Compound; Space group; Case; Functional; Remark; Result; lab value
Cr2PbTl2O8; #166; (11-20) facet, against: GaAs; r²SCAN+rVV10; the crystal distorts in a learned potential; "semilocal ionisation energy 7.08 eV; semilocal electron affinity 4.94 eV"; -
TiV2O4; C2/m; (31-1) surface; r²SCAN+rVV10; -; ionization energy 3.0 eV; -
MgCs4Cl6; #167; -; DFT-HSE06; -; calculated least direct gap 5.95 eV; -
GaAsO4; #20; -; r²SCAN+rVV10; -; volume 14 Å³/atom; GaAsO4 (P3121): volume 13.61 Å³/atom (173 K, diffraction)
V6Cr3Mn; P21/m; -; DFT-r2SCAN; -; bulk modulus 133 GPa; -
NiMo6Te8; P1; (001) surface; RPBE; -; adsorption energy of H by RPBE 0.30 eV; -
Li2SbF5; #8; -; DFT-HSE06; -; calculated least direct gap 6.80 eV; -
Pt3TiSc2; #71; -; DFT-r2SCAN; -; "elongation of the equilibrium shape 1.13; flatness of the equilibrium shape 1.097; share of the equilibrium shape on its main form of face 38 %; mean surface energy of the equilibrium shape 1.55 J/m²; formation energy of a 5 nm particle -1.004 eV per atom; sphericity of the equilibrium shape 0.92"; -